DFT results

Within DFT-PBEsol, BiFeO₃ in R3m, no. 160 is found to have a density of states within about 0.2 eV of the Fermi energy of 0.564 states/eV per atom, a spin polarization ratio near the Fermi energy of -58.46 % and a maximum local spin moment of 2.708 μB. In experiments on BiFeO3 (rhombohedrally distorted perovskite, R3c), the ordered moment is 4.11 μB (single crystal, for Fe).

Within DFT-PBEsol, Cu₂NiSn in F4̄3m, no. 216 (at 10 GPa) is found to have a density of states within about 0.2 eV of the Fermi energy of 0.348 states/eV per atom and an average Fermi velocity of 9.069 10⁵ m/s.

ScVSe2Te2 in P-6m2 (+2% biaxial strain in the (0001) plane, other dimensions held) was studied in PBE+D3(BJ), where its density of states within about 0.2 eV of the Fermi energy equals 0.567 states/eV per atom, its spin polarization ratio near the Fermi energy equals -23.50 %, its maximum local spin moment equals 0.937 μB, its E_strained − E_unstrained equals 5.511 meV atom⁻¹ and its half-trace of the in-plane stress tensor (compression negative) equals 1.938 GPa.

Within DFT-PBEsol, AgCu₅Sn₂ in Pmm2, no. 25 (+0.8% biaxial strain in the (001) plane) is found to have a density of states within about 0.2 eV of the Fermi energy of 0.245 states/eV per atom and a half-trace of the in-plane stress tensor (compression negative) of 1.257 GPa.